[DD-RSH-CAM] Sn₃PtS₆Se₂ [P3m1], neutral antisite sulfur on the selenium sublattice (SSe) (next to 3 Pt), 36-atom cell: calculated max. energy gap near EF = 1.274 eV, calculated energy gap between occupied and unoccupied states = 1.274 eV
[hybrid DFT (HSE06)] Ag₃CuCl₄ [I4̄2m]: calculated max. energy gap near EF = 2.184 eV, calculated energy gap between occupied and unoccupied states = 2.184 eV
[r2SCAN+D3(BJ)] VNCl₄ [P1̄], substitutional carbon on the nitrogen site (C_N), 1 in 6: calculated max. energy gap near EF = 0.787 eV, calculated energy gap between occupied and unoccupied states = 0.787 eV
[hybrid DFT (HSE06)] InSnI₃ [Cmcm], substitutional sulfur on the iodine site (SI) (site 2 of 2), 1 in 18: calculated max. energy gap near EF = 0.863 eV, calculated energy gap between occupied and unoccupied states = 0.863 eV, cell spin magnetic moment = 1 μ_B, largest local spin magnetic moment μ_spin = 0.270 μ_B
[DFT (PBEsol)] lanthanum niobate [P2₁], neutral lanthanum vacancy defect (VLa), 24-atom cell (remark: doubtful): calculated max. energy gap near EF = 2.344 eV [observed: undoped LaNbO4 (monoclinic fergusonite, C2/c): band gap = 4.35 eV (powder, UV-vis diffuse reflectance)]
[TM] MgSc₂MoO₆ [R3]: calculated max. energy gap near EF = 2.535 eV, calculated energy gap between occupied and unoccupied states = 0.000 eV
[MS1] Ba₂BiNbO₆ [C2/c]: calculated max. energy gap near EF = 2.392 eV, calculated energy gap between occupied and unoccupied states = 2.392 eV [observed: Ba2BiNbO6 (double perovskite, R-3): band gap = 2.8 eV (film, 300 K, UV-vis-NIR absorption)]
[r2SCAN+rVV10] copper molybdate-III (remark: not the ground state): calculated max. energy gap near EF = 0.715 eV, calculated energy gap between occupied and unoccupied states = 0.715 eV
[hybrid DFT (HSE06)] hexagonal BTO [P6₃/mmc], substitutional ruthenium on the titanium site (RuTi) (site 1 of 2), 1 in 6 (remark: doubtful: the run may have ended in a false, metastable or unconverged electronic or spin state): calculated max. energy gap near EF = 1.294 eV, calculated energy gap between occupied and unoccupied states = 0.000 eV [observed: undoped BaTiO3 (tetragonal, P4mm): band gap = 3.3 eV]
[hybrid DFT (HSE06)] In2Ga2P3Sb [P1], Zn substituting for Ga (site 2 of 2), 1 in 8: calculated max. energy gap near EF = 0.214 eV, calculated energy gap between occupied and unoccupied states = 0.000 eV
[hybrid DFT (HSE06)] SnGe₁₁ [P31m], substitutional silicon on the germanium site (SiGe) (site 3 of 5), 1 in 66: calculated max. energy gap near EF = 0.380 eV, calculated energy gap between occupied and unoccupied states = 0.380 eV
[mBJ] LiCaSb [Pnma]: calculated max. energy gap near EF = 1.018 eV, calculated energy gap between occupied and unoccupied states = 1.018 eV
[DFT (PBEsol)] calcium tungstate [C2/c], substitutional magnesium on the calcium site (MgCa), 1 in 4 (remark: doubtful: it relaxed to a cell whose proportions differ from the given one's by over 8%): calculated max. energy gap near EF = 3.826 eV, calculated energy gap between occupied and unoccupied states = 3.826 eV
[hybrid DFT (HSE06)] Sr2ZrGeO6 [Fm-3m], Bi substituting for Ge, 1 in 4 (remark: doubtful: the cell's symmetry or starting geometry may have kept it from a lower structure): calculated max. energy gap near EF = 2.530 eV, calculated energy gap between occupied and unoccupied states = 0.000 eV, cell spin magnetic moment = 0.000 μ_B, largest local spin magnetic moment μ_spin = 0.000 μ_B
[r2SCAN+rVV10] Y2Sc5InN8 [C2/m], Lu substituting for Y, 1 in 6: calculated max. energy gap near EF = 0.743 eV, calculated energy gap between occupied and unoccupied states = 0.743 eV
[DD-RSH-CAM] Rb2SeF4Br2 [I4/mmm], Cs substituting for Rb, 1 in 8: calculated max. energy gap near EF = 4.072 eV, calculated energy gap between occupied and unoccupied states = 4.072 eV
[hybrid DFT (HSE06)] monoclinic Lu2O3 [C2/m], S substituting for O (site 2 of 5), 1 in 18: calculated max. energy gap near EF = 4.814 eV, calculated energy gap between occupied and unoccupied states = 4.814 eV [observed: undoped Lu2O3 (Ia-3): band gap = 5.5 eV]
[optB88-vdW] delafossite CuAlO2 [R-3m], Se substituting for Al, 1 in 7 (remark: doubtful): calculated max. energy gap near EF = 1.138 eV
[hybrid DFT (HSE06)] MgSc₆SnN₈ [P4̄2m], neutral nitrogen vacancy defect (VN) (next to 3 Sc and 1 Sn), 32-atom cell: calculated max. energy gap near EF = 1.627 eV, calculated energy gap between occupied and unoccupied states = 0.690 eV, cell spin magnetic moment = 1 μ_B, largest local spin magnetic moment μ_spin = 0.099 μ_B
[DFT (r2SCAN)] Be₂Zn₄SeTe₅ [Cm]: calculated max. energy gap near EF = 1.898 eV, calculated energy gap between occupied and unoccupied states = 1.898 eV
[hybrid DFT (HSE06)] CdZn₄Se₂Te₃ [Cm], substitutional antimony on the tellurium site (SbTe) (site 1 of 3), 8.33% Sb: calculated max. energy gap near EF = 1.342 eV, calculated energy gap between occupied and unoccupied states = 0.000 eV
[hybrid DFT (HSE06)] Sr₃CaHf₄O₁₂ [Pm], substitutional chlorine on the oxygen site (ClO) (site 2 of 8), 1 in 24: calculated max. energy gap near EF = 5.774 eV, calculated energy gap between occupied and unoccupied states = 0.000 eV
[hybrid DFT (HSE06)] γ-germanium selenide [P6₃mc], substitutional tin on the germanium site (SnGe) (site 1 of 2), 1 in 16: calculated max. energy gap near EF = 0.321 eV, calculated energy gap between occupied and unoccupied states = 0.321 eV [observed: GeSe (P63mc): optical gap = 0.5 eV (nanostructure, doped, 295 K, synchrotron FTIR absorbance)]
[TPSSh] Mg2GaSbN4 [Pmn21]: calculated max. energy gap near EF = 2.181 eV, calculated energy gap between occupied and unoccupied states = 2.181 eV
[hybrid DFT (HSE06)] CsKNaP [P3̄m1]: calculated max. energy gap near EF = 0.984 eV, calculated energy gap between occupied and unoccupied states = 0.984 eV
[hybrid DFT (HSE06)] KNaMg₂P₂ [P4mm], neutral antisite sodium on the magnesium sublattice (NaMg), 24-atom cell: calculated max. energy gap near EF = 1.688 eV, calculated energy gap between occupied and unoccupied states = 0.000 eV, cell spin magnetic moment = 1 μ_B, largest local spin magnetic moment μ_spin = 0.112 μ_B
[r2SCAN+D4] Ba₂Cd₂As₃ [C2/m], neutral arsenic vacancy defect (VAs) (8-fold site), 42-atom cell: calculated max. energy gap near EF = 0.364 eV, calculated energy gap between occupied and unoccupied states = 0.000 eV
[DFT (LDA)] Ba₃TiSn₂O₉ [P3̄m1], substitutional gallium on the tin site (GaSn), 1 in 4: calculated max. energy gap near EF = 2.736 eV, calculated energy gap between occupied and unoccupied states = 0.000 eV
[hybrid DFT (HSE06)] YCuSnS₃ [Ama2]: calculated max. energy gap near EF = 2.095 eV, calculated energy gap between occupied and unoccupied states = 2.095 eV
[r2SCAN+D3(BJ)] ZrSSe [P3m1], substitutional nitrogen on the selenium site (NSe) (site 5 of 5), 1 in 15 (remark: doubtful): calculated max. energy gap near EF = 0.403 eV [observed: ZrSSe (P-3m1): band gap = 1.46 eV (single crystal, n-type, approximate)]
[HISS] NaRhS₂ [R3̄m]: calculated max. energy gap near EF = 2.764 eV, calculated energy gap between occupied and unoccupied states = 2.764 eV
[hybrid DFT (HSE06)] SnGe₃O₈ [C2], substitutional aluminum on the germanium site (AlGe) (site 2 of 2), 1 in 6: calculated max. energy gap near EF = 3.455 eV, calculated energy gap between occupied and unoccupied states = 1.125 eV, cell spin magnetic moment = 1 μ_B, largest local spin magnetic moment μ_spin = 0.391 μ_B